First-principles data

| Compound | Symmetry | Case | Theory | Average volume per atom [Å³ per atom] | experimental value |
|---|---|---|---|---|---|
| 15R-ZnS | R3m | - | PBE | 20.2 | volume 19.85 Å³/atom (15-layer polytype, diffraction) |
| ordered Hf₀.₂₅Zr₀.₇₅O₂ | Cmmm | under 4 GPa | PET-MAD-S 1.6 (machine-learned potential) | 10.7 | - |
| CuInCl₄ | P2/m | - | PBE+D3(BJ) | 23.0 | - |
| InGa3TeSe3 | P3m1 | +1% biaxial strain in the (0001) plane | PBE+D3(BJ) | 27.3 | - |
| Ta₃Ru₂Rh₂Co₅ | Pmm2 | - | MACE-MPA-0 (machine-learned potential) | 13.4 | - |
| ordered Hf₀.₂₅Zr₀.₇₅N | P4/mmm | (001) biaxial strain, ε = +2.4% | PBE | 12.5 | - |
| GaAl3O6 | R3 | -1.5% biaxial strain in the (11-20) plane | PBEsol | 8.7 | - |
| CuAu-ordered In₀.₅Ga₀.₅Sb | P-4m2 | - | PBE+D3(BJ) | 31.9 | - |
| ordered W₀.₅Mo₀.₅O₃ | P4mm | - | PBE | 14.4 | - |
| InBi | P4/mmm | - | LDA | 28.1 | InBi (P4/nmm): volume 29.88 Å³/atom (diffraction) |
| ordered Cd₀.₈₇₅Zn₀.₁₂₅S | P3m1 | - | PBEsol | 23.9 | - |
| AgSn₂ | I4/mmm | - | TPSS | 23.4 | - |
| NaNbS2 | P63/mmc | +3% biaxial strain in the (11-20) plane | PBEsol | 18.3 | unstrained NaNbS2 (P63/mmc): volume 17.81 Å³/atom (diffraction) |
| MgInAlO₄ | Imma | - | PBEsol | 11.2 | - |
| SrTiO₃ | Amm2 | - | PBEsol | 11.8 | SrTiO3 (Pm-3m): volume 11.85 Å³/atom (diffraction) |
| Ba₂PbTiO₆ | P4/mmm | under 8 GPa | CHGNet 0.3.0 (machine-learned potential) | 13.9 | - |
| ordered LuGa₀.₅Al₀.₅O₃ | R3 | - | MACE-MPA-0 (machine-learned potential) | 11.0 | - |
| Sr₂RuTaO₆ | P4/mmm | (001) biaxial strain, ε = +1.6% | SevenNet-0 (machine-learned potential) | 13.4 | - |
| Ge2Si3 | R3m | +1.2% biaxial strain in the (0001) plane | GFN1-xTB (tight binding) | 23.2 | - |
| Ge₂Ga₂Te₅ | P-3m1 | - | rVV10 | 28.5 | - |
| Mn₆AuGaC₂ | P4/mmm | (100) biaxial strain, ε = +0.5% | PBE | 12.0 | - |
| tetragonal BaTiO₃ | P4mm | (100) biaxial strain, ε = -1.5% | PBE | 13.2 | unstrained BaTiO3 (P4mm): volume 12.81 Å³/atom (298 K, diffraction) |
| Bi-I | - | +1.5% [1-100] uniaxial strain | PW91 | 37.4 | unstrained Bi (R-3m): volume 35.38 Å³/atom (diffraction) |
| ordered In₀.₅Al₀.₅P₀.₅As₀.₅ | P3m1 | - | RPBE | 25.5 | - |